At the HSE06 hybrid DFT level, ZnSeF (C2, No. 5) shows an average volume per atom of 22.8 Å^3/atom.

At the r2SCAN meta-GGA level, a neutral phosphorus vacancy defect (VP) (site 6 of 7) in Ga4B3P7 (Cm, No. 8) (supercell size: 42 atoms, reference: pure elements) shows an E_form of 2.91 eV.

According to MACE-MPA-0 (machine-learned potential), a neutral cadmium vacancy defect (VCd) (next to 4 S) in Cd2Zn2S3Te (Pm, No. 6) (supercell size: 32 atoms, reference: pure elements) has an E_form of 2.27 eV.

According to r2SCAN meta-GGA, Y2Ru2O7 (Fd-3m) has a density of states within about 0.4 eV of the Fermi energy of 0.246 states/eV per atom, a spin polarisation in the vicinity of the Fermi level of -95.54 % and a maximum spin magnetic moment on a single atom of 1.360 Bohr magnetons. Experimentally, Y2Ru2O7 (Fd-3m) has an ordered moment of 1.36 μB (cubic pyrochlore, for Ru, neutron powder diffraction).

According to r2SCAN meta-GGA, a neutral oxygen vacancy defect (VO) in HfZrN2O (I4mm, No. 107) (25-site supercell) has a mean outward displacement of first-shell atoms from the defect site of -0.070 Å and a largest displacement of a host atom of 0.127 Å.

According to N12, Y4Ni8AlGaGe6 (I-42m, No. 121) (remark: doubtful: it includes the strain energy of another functional's geometry) has a heat of formation of -0.82 eV per atom.

At the DFT (PBEsol) level, the (100) facet of TiMo6 (Fmmm, No. 69) (6.3-Å-thick slab) (remark: doubtful) shows a density of states within about 0.2 eV of the Fermi energy of 1.369 states/eV per atom.

At the DFT (PBEsol) level, In3TeSeS2 (P-1, No. 2) shows an average volume per atom of 24.5 Å^3/atom.

According to HSE06 hybrid DFT, a neutral barium vacancy defect (VBa) in NaBa2Ta3O9 (P-3m1, No. 164) (30-site supercell) has a density of states within about 0.4 eV of the Fermi energy of 0.156 states/eV per atom.

At the r2SCAN meta-GGA level, a silicon-on-tin substitution (SiSn) in ilmenite-type CdSnO3 (substitution level 1/8) shows a lattice parameter a of 5.406 Å, a c of 15.03 Å, an average of the 6 shortest interatomic distances from the doping site of 1.832 Å and a change in average atomic volume of -2.454 %.

According to MS1, a calcium-on-titanium substitution (CaTi) (3-fold site) in 413 MAX phase Ti4AlN3 (x_Ca = 12.5%) (remark: doubtful: the moment doesn't fit the electron count, so bands are partly filled on this k-mesh) has a total spin moment ms of the cell of 0.728 Bohr magnetons and a maximum spin magnetic moment on a single atom of 0.204 Bohr magnetons.

At the r2SCAN meta-GGA level, a neutral Ti vacancy (13-fold site) in Ti4FeZn (P4/mmm) (24-atom cell) shows a density of states within about 0.4 eV of the Fermi energy of 0.937 states/eV per atom.

At the BLYP level, Sc3Au2Al4 (C2/m, No. 12) shows a density of states within about 0.4 eV of the Fermi energy of 0.599 states/eV per atom.

According to TM, a hafnium-on-tantalum substitution (HfTa) (site 1 of 3) in Ta2S3 (P6322, No. 182) (substitution level 1/24) (remark: doubtful: it includes the strain energy of another functional's geometry) has a ΔE_sub of -1.13 eV.

At the SOGGA level, Lu4Se3S (Pm-3m) shows an average volume per atom of 20.6 Å^3/atom.

At the HSE06 hybrid DFT level, the (10-11) facet of Pd2NiSn4 (R-3m, No. 166) (10.8-Å-thick slab) shows a density of states within about 0.2 eV of the Fermi energy of 0.384 states/eV per atom.

At the PET-MAD-S 1.6 (machine-learned potential) level, neutral arsenic on the aluminum site (AsAl) (next to 2 As and 2 Sb) in InAl3As2Sb2 (P-4m2, No. 115) (supercell size: 32 atoms, reference: pure elements) shows an E_form of 1.79 eV.

According to SevenNet-0 (machine-learned potential), La2YO3 (P-3m1, No. 164) has a Voigt–Reuss–Hill shear modulus of 46.31 GPa, a modulus of elasticity (Hill average) of 123.1 GPa, an elastic modulus C11 of 171.1 GPa, an elastic modulus C12 of 88.19 GPa, an elastic modulus C13 of 94.94 GPa and an elastic modulus C33 of 183.2 GPa.

According to BEEF-vdW, Sn substituting for Ta (next to 5 Si, 2 Ta and 8 V) in Ta3NbV6Si6 (Amm2) (1 in 6) has a density of states within about 0.4 eV of the Fermi energy of 0.777 states/eV per atom.

According to CHGNet 0.3.0 (machine-learned potential), Sr2Ca2FePtO8 (Amm2, No. 38) has an ω_max(Γ) of the simulation cell of 627.4 cm⁻¹.

At the DFT-LDA level, a (001) film of Ni2Al5 (about 10 Å thick, with Ga for the outermost Al) shows a work function Φ of 4.53 eV.

At the DFT (PBEsol) level, a germanium-on-silicon substitution (Ge_Si) (8-fold site) in V3Ni4Si4 (Immm, No. 71) (substitution level 1/12) shows a density of states within about 0.4 eV of the Fermi energy of 0.864 states/eV per atom, a spin polarisation in the vicinity of the Fermi level of 2.76 % and a maximum spin magnetic moment on a single atom of 0.194 Bohr magnetons.

According to r²SCAN+D4, a neutral Ga-on-Te antisite in a sheet of HgGaTeI (36-atom cell) has a calculated maximum bandgap in the neighbourhood of the Fermi energy of 1.250 eV and a calculated energy of the lowest unoccupied state relative to the highest occupied state of 0.000 eV.

At the r2SCAN meta-GGA level, YZr2Ga (Cmcm, No. 63) shows an average volume per atom of 23.7 Å^3/atom.

At the PBEsol+DMFT level, Fe5Al4Si (P4/mmm, No. 123) shows a max. long-lived d moment (PM state) of 0.576 Bohr magnetons, a largest instantaneous d-shell magnetic moment of 1.718 Bohr magnetons and a quasiparticle mass enhancement factor m*/mb of 1.607.

According to WC, a nickel-on-aluminum substitution (NiAl) in delafossite AgAlO2 (R-3m, No. 166) (substitution level 1/7) has a total spin moment ms of the cell of 1 Bohr magnetons and a maximum spin magnetic moment on a single atom of 0.775 Bohr magnetons.

According to vdW-DF2, a tin-on-antimony substitution (SnSb) in LiTl2SbCl6 (C2/m, No. 12) (substitution level 1/4) has a total spin moment ms of the cell of 1.003 Bohr magnetons and a maximum spin magnetic moment on a single atom of 0.303 Bohr magnetons.

According to HSE06 hybrid DFT, Sb substituting for Sn (next to 4 Sn and 2 Te) in Sn3Te (P4/mmm) (1 in 24) has a ΔE_sub of 0.09 eV.

According to N12, a (0001) film of Fe2Co3 (about 8 Å thick ({111} on the underlying cubic axes), with Mn for the outermost Co) has a density of states within about 0.2 eV of the Fermi energy of 0.884 states/eV per atom, a spin polarisation in the vicinity of the Fermi level of -46.78 % and a maximum spin magnetic moment on a single atom of 3.638 Bohr magnetons.

At the r2SCAN meta-GGA level, the (100) facet of AuCd-type NbPt (6.9-Å-thick slab) shows a surface energy of 2.30 J m-2.

According to DFT (PBEsol), a neutral gallium vacancy defect (VGa) in SrCuGaSi2 (I-4m2, No. 119) (25-site supercell) has a density of states within about 0.4 eV of the Fermi energy of 0.266 states/eV per atom.

At the DFT-LDA level, the (100) surface of Hf2Si (I4/mcm) (9.8 Å film) (remark: doubtful: it includes the strain energy of another functional's geometry) shows a surface energy of 3.02 J m-2.